Simulation summary

Ru2PbBaO6 (I-42m) by PBE => electronic density of states near the Fermi level (within about 0.2 eV) 0.444 states/eV per atom, spin polarisation of the electronic states near the Fermi level -24.53 %, maximum site-projected spin moment 1.290 μB
zinc-blende GaP (F-43m) by GW (G₀W₀@PBE) => calculated electronic band gap 2.09 eV [measured: band gap 2.25 eV (zincblende, indirect)]
Ge4Se3Te (Pm) by SCAN (remark: doubtful: it includes the strain energy of another functional's geometry) => formation enthalpy -0.12 eV/atom
TiZrSrBaO6 (Pmm2), +0.75% axial strain in the [001] direction by vdW-DF-C09 (remark: doubtful) => harmonic mean of the directional hole effective masses 1.223 m_e
rhombohedral AlBiO3 (R3c) by HSEsol => calculated direct gap Eg,dir 4.016 eV
In2V3N (P4132) by TPSS (remark: doubtful: it includes the strain energy of another functional's geometry) => formation enthalpy -0.15 eV/atom
YB4 (P4/mbm) by LAK (remark: doubtful: it includes the strain energy of another functional's geometry) => formation enthalpy -0.62 eV/atom [measured: formation enthalpy -261.7 kJ/mol (UB4 type, 298 K, reaction calorimetry with Pt)]
Ti2SiO6 (C2), -3% uniaxial strain along [001] by rigid-ion Morse (force field) => atomic volume 16.1 Å3/atom
Al3GaO6 (R3) by PBEsol => calculated direct gap Eg,dir 4.862 eV [measured: Al3GaO6 (alloy, R-3c): band gap 7.88 eV (film, XPS energy-loss onset)]
cubic CsPbBr3 (Pm-3m) by PBEsol => calculated direct gap Eg,dir 1.423 eV
PtSTe (P3m1), at 0.5 GPa by PBE+D3(BJ) => atomic volume 19.9 Å3/atom
Sn2Pb2SeTe3 (Pm) by rev-vdW-DF2 => harmonic mean of the directional hole effective masses 0.210 m_e